Simulation summary

hexagonal diamond silicon (P63/mmc)
functional: revPBE
C33: 202.5 GPa
C44: 50.22 GPa

TiMo2B6 (R-3m)
functional: GGA-PBEsol
C33: 409.8 GPa
C44: 184.2 GPa
Poisson's ratio νH in the Hill approximation: 0.231
polycrystalline longitudinal elastic wave velocity vl: 9.174 km/s
transverse elastic wave velocity in the polycrystal: 5.428 km/s
Debye temperature from elastic constants: 876.1 K

GeBi2Sb2Te7 (P-3m1)
functional: rVV10
C33: 46.79 GPa
C44: 28.48 GPa

InRbH4 (I-4m2)
functional: GGA-PBEsol
C33: 15.69 GPa
C44: 0.71 GPa

InSbSe2Te (R3m)
functional: r2SCAN+D3(BJ)
C33: 37.75 GPa
C44: 10.79 GPa
Poisson's ratio νH in the Hill approximation: 0.299

ordered Ge0.2Si0.8C (I-4m2)
functional: GGA-PBEsol
C33: 372.5 GPa
C44: 230.0 GPa
Poisson's ratio νH in the Hill approximation: 0.174
HV (empirical estimate): 26.94 GPa
polycrystalline longitudinal elastic wave velocity vl: 10.88 km/s
transverse elastic wave velocity in the polycrystal: 6.829 km/s

In2Te5 (I4/m)
functional: GGA-PBEsol
C33: 53.81 GPa
C44: 12.14 GPa
Poisson's ratio νH in the Hill approximation: 0.193
polycrystalline longitudinal elastic wave velocity vl: 2.544 km/s
transverse elastic wave velocity in the polycrystal: 1.570 km/s
Debye temperature from elastic constants: 160.4 K

rutile tin dioxide (P42/mnm)
functional: r²SCAN
C33: 451.9 GPa
C44: 101.0 GPa
Poisson's ratio νH in the Hill approximation: 0.299
experimental value: C33 = 449.6 GPa (single crystal), C44 = 103.1 GPa (single crystal, 300 K), Poisson's ratio = 0.291 (polycrystal, 293 K)

germanium diselenide (I-42d)
functional: GGA-PBEsol
remark: doubtful: it relaxed to a cell whose proportions differ from the given one's by over 8%
C33: 37.58 GPa
C44: 20.45 GPa
Poisson's ratio νH in the Hill approximation: 0.253
polycrystalline longitudinal elastic wave velocity vl: 2.657 km/s
transverse elastic wave velocity in the polycrystal: 1.529 km/s
Debye temperature from elastic constants: 167.4 K

Ga3P2Sb (I-4m2)
functional: r²SCAN
C33: 119.1 GPa
C44: 57.01 GPa
Poisson's ratio νH in the Hill approximation: 0.243
HV (empirical estimate): 7.043 GPa
polycrystalline longitudinal elastic wave velocity vl: 5.396 km/s
transverse elastic wave velocity in the polycrystal: 3.145 km/s

ordered Sc0.5In0.5N (R-3m)
functional: WC
C33: 355.0 GPa
C44: 84.25 GPa

trigonal Te (P3121)
functional: GGA-PBE
C33: 65.50 GPa
C44: 30.37 GPa
Poisson's ratio νH in the Hill approximation: 0.213
polycrystalline longitudinal elastic wave velocity vl: 2.623 km/s
transverse elastic wave velocity in the polycrystal: 1.584 km/s
Debye temperature from elastic constants: 160.0 K
experimental value: C33 = 70.8 GPa (trigonal, single crystal, 298 K), C44 = 31.2 GPa (trigonal, single crystal), Poisson's ratio = 0.33 (hexagonal), longitudinal speed of sound = 2610 m/s, or 2.61 km/s (hexagonal, 293 K), transverse speed of sound = 1.41 km/s (polycrystal, 98% dense, ultrasonic pulse-echo), Debye temperature = 153 K (low temperature limit)

ordered Hf0.5Zr0.5O2 (I-4m2)
functional: GGA-PBE
C33: 222.4 GPa
C44: 21.78 GPa
Poisson's ratio νH in the Hill approximation: 0.392
polycrystalline longitudinal elastic wave velocity vl: 6.040 km/s
transverse elastic wave velocity in the polycrystal: 2.543 km/s
Debye temperature from elastic constants: 353.3 K

Janus SnSSe (P3m1)
functional: rev-vdW-DF2
C33: 28.50 GPa
C44: 9.74 GPa

NbCs3O8 (I-42m)
functional: GGA-PBEsol
C33: 42.02 GPa
C44: 8.30 GPa
Poisson's ratio νH in the Hill approximation: 0.327
polycrystalline longitudinal elastic wave velocity vl: 3.156 km/s
transverse elastic wave velocity in the polycrystal: 1.599 km/s
Debye temperature from elastic constants: 201.7 K

hexagonal tungsten(VI) oxide (P6/mmm)
functional: LDA
C33: 630.1 GPa
C44: 60.23 GPa
Poisson's ratio νH in the Hill approximation: 0.241
polycrystalline longitudinal elastic wave velocity vl: 7.381 km/s
transverse elastic wave velocity in the polycrystal: 4.310 km/s
Debye temperature from elastic constants: 579.5 K
experimental value: WO3 (phase not stated): Debye temperature = 380 K (1 to 55 K, calorimetric, heat capacity)

cinnabar (mercury sulfide) (P3221)
functional: r²SCAN
C33: 42.09 GPa
C44: 15.08 GPa
Poisson's ratio νH in the Hill approximation: 0.237
polycrystalline longitudinal elastic wave velocity vl: 2.071 km/s
transverse elastic wave velocity in the polycrystal: 1.216 km/s
Debye temperature from elastic constants: 136.4 K
experimental value: C33 = 48.6 GPa (α (cinnabar)), C44 = 21.4 GPa (cinnabar, single crystal), longitudinal speed of sound = 2.4 km/s (cinnabar), transverse speed of sound = 1.27 km/s (cinnabar); HgS (phase not stated): Debye temperature = 152 K (calorimetric, extrapolated to 0 K)

ZnCl2 (R-3m)
functional: r2SCAN+rVV10
C33: 28.19 GPa
C44: 6.55 GPa
Poisson's ratio νH in the Hill approximation: 0.286

SiGeO4 (I-4m2)
functional: GGA-PBE
C33: 296.8 GPa
C44: 117.3 GPa
Poisson's ratio νH in the Hill approximation: 0.268
polycrystalline longitudinal elastic wave velocity vl: 8.686 km/s
transverse elastic wave velocity in the polycrystal: 4.890 km/s
Debye temperature from elastic constants: 753.9 K

ordered In0.5Ga0.5AlO3 (R3)
functional: GGA-PBE
C33: 317.9 GPa
C44: 81.90 GPa
Poisson's ratio νH in the Hill approximation: 0.293
polycrystalline longitudinal elastic wave velocity vl: 7.635 km/s
transverse elastic wave velocity in the polycrystal: 4.133 km/s
Debye temperature from elastic constants: 634.7 K

Ge5Si7 (P3m1)
functional: GGA-PBE
C33: 183.2 GPa
C44: 44.60 GPa

GaBNP (P3m1)
functional: GGA-PBEsol
C33: 440.5 GPa
C44: 85.11 GPa
Poisson's ratio νH in the Hill approximation: 0.210
HV (empirical estimate): 18.10 GPa
polycrystalline longitudinal elastic wave velocity vl: 8.566 km/s
transverse elastic wave velocity in the polycrystal: 5.189 km/s

Na2MgPbO4 (I-4m2), at 3 GPa
functional: GGA-PBEsol
C33: 163.2 GPa
C44: 67.59 GPa

1T-platinum diselenide
functional: PBE+D3(BJ)
C33: 64.63 GPa
C44: 46.31 GPa
Poisson's ratio νH in the Hill approximation: 0.244
polycrystalline longitudinal elastic wave velocity vl: 3.639 km/s
transverse elastic wave velocity in the polycrystal: 2.117 km/s
Debye temperature from elastic constants: 258.8 K
experimental value: PtSe2 (layered, P-3m1): C33 = 31.8 GPa (film, low-frequency Raman and coherent phonon spectroscopy)

WTaS4 (P-6m2)
functional: LDA
C33: 79.79 GPa
C44: 19.26 GPa

1T-PtS2 (P-3m1)
functional: r2SCAN+D3(BJ)
C33: 24.94 GPa
C44: 26.48 GPa
Poisson's ratio νH in the Hill approximation: 0.210

Al2GaN3 (P3m1)
functional: GGA-PBE
C33: 362.0 GPa
C44: 101.0 GPa
Poisson's ratio νH in the Hill approximation: 0.246
HV (empirical estimate): 17.24 GPa
polycrystalline longitudinal elastic wave velocity vl: 9.023 km/s
transverse elastic wave velocity in the polycrystal: 5.237 km/s

Sn2Ge5C (R3m)
functional: LDA
C33: 174.8 GPa
C44: 45.12 GPa
Poisson's ratio νH in the Hill approximation: 0.230
HV (empirical estimate): 7.527 GPa
polycrystalline longitudinal elastic wave velocity vl: 4.890 km/s
transverse elastic wave velocity in the polycrystal: 2.895 km/s

PbBi2Ba (P4/mmm)
functional: GGA-PBEsol
C33: 66.95 GPa
C44: 27.10 GPa
Poisson's ratio νH in the Hill approximation: 0.304
polycrystalline longitudinal elastic wave velocity vl: 2.645 km/s
transverse elastic wave velocity in the polycrystal: 1.404 km/s
Debye temperature from elastic constants: 146.7 K

PbZrBa2O6 (P4/mmm)
functional: GGA-PBE
C33: 233.5 GPa
C44: 69.93 GPa

wurtzite MgTe (P63mc)
functional: MS2
C33: 62.54 GPa
C44: 11.53 GPa

ScInO3 (R32)
functional: GGA-PBE
C33: 224.4 GPa
C44: 65.02 GPa
Poisson's ratio νH in the Hill approximation: 0.320
polycrystalline longitudinal elastic wave velocity vl: 6.774 km/s
transverse elastic wave velocity in the polycrystal: 3.489 km/s
Debye temperature from elastic constants: 500.0 K